{"compound": "HfTiC₂", "space_group": "P4/mmm", "method": "r²SCAN", "volume per atom [Å³/atom]": 11}
{"compound": "3C-GeC", "method": "LAK", "calculated band gap [eV]": 2.4}
{"compound": "BaCaGa₄O₈", "space_group": "Imm2", "method": "HSE06@PBE", "calculated lowest direct band-gap energy E_dir [eV]": 4.907}
{"compound": "LaGa₂", "space_group": "P6/mmm", "system": "at the lattice parameters of YGa₂", "method": "PBEsol", "average distance from each atom to its closest neighbor [Å]": 2.647, "average distance from the La site to its 12 nearest neighbors [Å]": 3.139}
{"compound": "TaPbS₂", "space_group": "P6₃/mmc", "method": "r²SCAN", "remark": "doubtful", "DOS within ~0.2 eV of EF [states/eV per atom]": 0.356}
{"compound": "HfTi₂ZrSi₄", "space_group": "Pmmm", "method": "PET-OMAD-S (machine-learned potential)", "bulk modulus K [GPa]": 125}
{"compound": "Zn₃SeTe₂", "space_group": "P3m1", "method": "PBEsol", "formation energy [eV per atom]": -0.5}
{"compound": "Na2SeO4", "space_group": "Fddd", "system": "+0.8% uniaxial strain along [001]", "method": "PBE", "volume per atom [Å³/atom]": 15, "measured": "unstrained Na2SeO4 (Fddd): volume = 13.94 Å³/atom (diffraction)"}
{"compound": "Ba3ZrTi2O9", "space_group": "Pmm2", "method": "r²SCAN", "effective mass of electrons [m_0]": 0.81}
{"compound": "Ge₁₁Si", "space_group": "Cm", "method": "GFN1-xTB (tight binding)", "volume per atom [Å³/atom]": 24}
{"compound": "SnZn₄S₅", "space_group": "I-4m2", "method": "PBE", "formation energy [eV per atom]": -0.6}
{"compound": "Sc₂AlGaN₄", "space_group": "Cm", "method": "PBEsol", "ρ [g/cm³]": 4.992, "average distance from each atom to its closest neighbor [Å]": 2.105, "lattice parameter along the a axis [Å]": 10.12, "b-axis length [Å]": 3.053, "length of lattice vector c [Å]": 5.294, "interaxial angle β in the conventional cell [deg]": 99.19}
{"compound": "InAl₅N₃As₃", "space_group": "P3m1", "system": "external pressure of 8 GPa", "method": "PBE+D3(BJ)", "volume per atom [Å³/atom]": 15}
{"compound": "Pb₄S₂SeTe", "space_group": "Pm", "method": "r2SCAN+rVV10", "calculated band gap [eV]": 0.6}
{"compound": "Al₂AsSb", "space_group": "P-4m2", "system": "+2% axial strain in the [110] direction", "method": "PBE", "energy difference ΔE with respect to the unstrained lattice [meV atom⁻¹]": 2.192, "applied uniaxial stress (σ > 0 for tension) [GPa]": 1.329}
{"compound": "Be3Cd4SeTe6", "space_group": "Cm", "method": "PBEsol", "effective mass of electrons [m_0]": 0.13}